At the r2SCANh level, Lu5Si3 in P6_3/mcm, No. 193 shows a volume of 22.4 Å³/atom. Experiment gives Lu5Si3 (P63/mcm) a volume of 22.35 Å³/atom (diffraction).
According to HSE06, β-AgI in P63mc has a volume of 36.3 Å³/atom. When AgI (P63mc) is measured, the volume is 34.03 Å³/atom (diffraction).
At the BLYP level, Sr(N3)2 in Fddd, No. 70 shows an electronic permittivity of 2.80.
At the optB86b-vdW level, orthorhombic Sb2Se3 in Pnma (remark: without LO-TO splitting) shows a top optical phonon of 213 cm-1. Measurements on Sb2Se3 (Pnma) find a highest zone-centre phonon of 213.3 cm⁻¹ (orthorhombic Pbnm, single crystal, Raman spectroscopy).
According to OFR2, skutterudite CeOs4P12 has an energy of formation of -0.67 eV/atom.
At the MS2 level, B3 BeSe shows a lattice constant a of 5.141 Å. Experimentally, it has a = 5.13 Å (sphalerite).
At the OFR2 level, Na2ZnGe2Se6 in I4/mcm shows a calculated band gap of 1.41 eV. When Na2ZnGe2Se6 (tetragonal) is measured, the band gap is 2.36 eV.
According to r2SCAN+D4, monoclinic WO3 in P2_1/c, No. 14 has a lattice constant a of 7.306 Å, a lattice constant b of 7.483 Å, a lattice constant c of 10.490 Å and a cell angle β of 133.03 degrees. Experimentally, WO3 (P21/c) has a = 7.297, b = 7.528, c = 7.68 Å (monoclinic, powder, P21/n setting, XRD Rietveld refinement, on the paper's own axes).
At the CAM-B3LYP level, Cu3SbSe3 in Pnma (on the r2SCAN structure) shows a calculated least direct gap of 4.03 eV.
At the r²SCAN level, HgCr2S4 in Fd-3m shows a cohesive energy of 3.59 eV per atom.
According to MS2, gamma-CuBr in F-43m, No. 216 has an energy of formation of -0.10 eV/atom. When it is measured, the formation enthalpy is -25 kcal/mol (298 K).
According to TASK, marcasite-type OsSb2 (on the r2SCAN structure) has a calculated band gap of 0.65 eV. In experiments on it, the band gap is 0.21 eV (powder, 298 K, diffuse reflectance).
According to r2SCAN with independent particles and HSE06's gap, at 589 nm, zircon (ZrSiO4) (on the r2SCAN structure) has a refractive index of 1.91 and a birefringence of 0.0591. Experiment gives it a refractive index of 1.94 (zircon, at 589 nm, mean over optical directions) and a size of the birefringence of 0.055 (zircon, single crystal, visible).
At the revPBE level, ZrCl4 in P2/c, No. 13 (remark: it relaxed far from the starting structure) shows a volume of 48.9 Å³/atom. In the lab, it shows a volume of 27.82 Å³/atom (diffraction).
At the PBE+D3 level, B2 ScAu shows a volume of 18.9 Å³/atom. When it is measured, the volume is 19.14 Å³/atom (diffraction).
According to QSGW, SrAl2O4 in P2_1, No. 4 (on the r2SCAN structure) has a calculated least direct gap of 9.09 eV. Experiment gives SrAl2O4 (P21) an optical gap of 6.5 eV (onset of fundamental absorption in VUV spectra).